Simulation summary

intermetallic VZn₃ (Fm-3m, No. 225)
functional: AM05
electronic density of states near the Fermi level (within about 0.2 eV): 0.763 states/eV per atom
average electron speed at the Fermi level: 2.967 10⁵ m/s
electron spin polarization in an energy window around EF: 62.45 %

intermetallic TiPdNiGa (F-43m, No. 216)
functional: DFT (PBEsol)
electronic density of states near the Fermi level (within about 0.2 eV): 0.825 states/eV per atom
average electron speed at the Fermi level: 2.959 10⁵ m/s
isotropic shear modulus μ (Hill approximation): 29.60 GPa
Young's modulus E in the Hill approximation: 84.17 GPa
elastic stiffness coefficient c11: 187.9 GPa
elastic stiffness coefficient c12: 175.8 GPa

intermetallic MoPt (P4/mmm, No. 123)
functional: hybrid DFT (HSE06)
electronic density of states near the Fermi level (within about 0.2 eV): 0.565 states/eV per atom
average electron speed at the Fermi level: 6.511 10⁵ m/s

intermetallic Ti₄PtZn (Cmmm, No. 65)
functional: r2SCAN+SOC
electronic density of states near the Fermi level (within about 0.2 eV): 0.800 states/eV per atom

intermetallic RuCoAl (Cmcm, No. 63), -0.8% biaxial strain in the (001) plane
functional: DFT (r2SCAN)
electronic density of states near the Fermi level (within about 0.2 eV): 0.655 states/eV per atom
electron spin polarization in an energy window around EF: -45.10 %
largest local spin magnetic moment μ_spin: 2.081 μ_B
E(ε) − E(0): 2.044 meV atom⁻¹
⟨σ∥⟩ (tension positive): -3.123 GPa

tungsten aluminum carbide (WAlC₂) (P3m1, No. 156)
functional: DFT (PBEsol)
electronic density of states near the Fermi level (within about 0.2 eV): 0.428 states/eV per atom
average electron speed at the Fermi level: 3.281 10⁵ m/s
isotropic shear modulus μ (Hill approximation): 58.04 GPa
Young's modulus E in the Hill approximation: 158.1 GPa
elastic stiffness coefficient c11: 274.4 GPa
elastic stiffness coefficient c12: 153.1 GPa

lanthanum gallium germanide (LaGa₂Ge₂) (I4/mmm, No. 139)
functional: DFT (PBEsol)
electronic density of states near the Fermi level (within about 0.2 eV): 0.368 states/eV per atom
elastic stiffness coefficient c11: 110.3 GPa
elastic stiffness coefficient c12: 74.88 GPa
elastic stiffness coefficient c13: 35.38 GPa
elastic stiffness coefficient c33: 158.2 GPa
elastic stiffness coefficient c44: 28.49 GPa

zirconium tantalum tin selenide (ZrTaSnSe₆) (P3m1, No. 156)
functional: DFT (r2SCAN)
electronic density of states near the Fermi level (within about 0.2 eV): 0.290 states/eV per atom

intermetallic HfCu₄Al₃ (P4/mmm, No. 123), on the lattice of HfIr4Al3
functional: MS-B86bl
electronic density of states near the Fermi level (within about 0.2 eV): 0.301 states/eV per atom

ruthenium nickel gallium silicide (RuNiGaSi) (Pmmm, No. 47)
functional: hybrid DFT (HSE06)
electronic density of states near the Fermi level (within about 0.2 eV): 0.327 states/eV per atom
average electron speed at the Fermi level: 6.098 10⁵ m/s

In₃NAsSb (P3m1, No. 156), -0.5% uniaxial strain along [1-100]
functional: DFT (r2SCAN)
electronic density of states near the Fermi level (within about 0.2 eV): 0.161 states/eV per atom
orientationally averaged ρλ figure of merit: 68.81 10⁻¹⁶ Ω m²
E(ε) − E(0): 0.082 meV atom⁻¹
stress along the uniaxial loading direction (positive for tension): -0.221 GPa

intermetallic Pt₂CuAl (P4/mmm, No. 123)
functional: optB88-vdW
electronic density of states near the Fermi level (within about 0.2 eV): 0.194 states/eV per atom
average electron speed at the Fermi level: 6.077 10⁵ m/s

zirconium aluminum selenide (ZrAlSe) (P4/nmm, No. 129), on the lattice of ZrGaSe
functional: HISS
electronic density of states near the Fermi level (within about 0.2 eV): 0.284 states/eV per atom

intermetallic Mg₅Ni (P4/mmm, No. 123)
functional: optB88-vdW
electronic density of states near the Fermi level (within about 0.2 eV): 0.445 states/eV per atom

AlB2-type CrB₂ (P6/mmm, No. 191), +2.25% biaxial strain in the (11-20) plane, other dimensions held
functional: r2SCAN+SOC
electronic density of states near the Fermi level (within about 0.2 eV): 0.366 states/eV per atom
largest local spin magnetic moment μ_spin: 2.283 μ_B
max. abs. orbital moment on a single atom: 0.011 μ_B
experiment: unstrained CrB2 (hexagonal C32 (AlB2-type), P6/mmm): ordered moment = 0.5 μB (single crystal, for Cr, neutron scattering)

intermetallic Ru₅Al (P-6m2, No. 187)
functional: hybrid DFT (HSE06)
electronic density of states near the Fermi level (within about 0.2 eV): 0.553 states/eV per atom